Q: What does r²SCAN+D3(BJ) give for C<sub>4</sub>N<sub>5</sub>S<sub>3</sub> (P-1, triclinic) (-1% equibiaxial strain in (100))?
A: The maximum first-shell bond length around sulfur is 1.726 angstrom and the lattice strain perpendicular to the (100) planes is 0.959 %.

Q: What does DFT (PBEsol) give for TiZrO<sub>4</sub> (C2/m, monoclinic) (under uniaxial strain of +3% in the [001] direction, other dimensions fixed)?
A: The strong optical absorption onset E<sub>onset</sub> at 10 μm⁻¹ is 3.424 eV, the R(589 nm) is 18.00 %, the RI at 589 nm is 2.474, the extinction coefficient at 589 nm is 0.000, the RI at 193 nm is 2.008 and the extinction coefficient at 193 nm is 1.093.
Experiment gives TiZrO4 (Pbcn) a refractive index of 2.2 (film, at 500 nm).

Q: What does DFT (PBEsol) give for ScSb (P4/mmm) (remark: doubtful)?
A: The formation enthalpy is -0.68 eV/atom.
In experiments on ScSb (Fm-3m), the formation enthalpy is -224 kJ/mol (298 K, direct synthesis calorimetry).

Q: What does hybrid DFT (HSE06) give for CsPdO<sub>6</sub>Br (P312, trigonal)?
A: The lattice parameter a is 4.981 angstrom, the unit-cell edge length c is 6.837 angstrom, the density ρ is 4.693 g/cm3, the ⟨d<sub>NN</sub>⟩ is 1.945 angstrom, the minimum first-shell distance around Pd is 1.978 angstrom and the maximum first-shell bond length around palladium is 1.978 angstrom.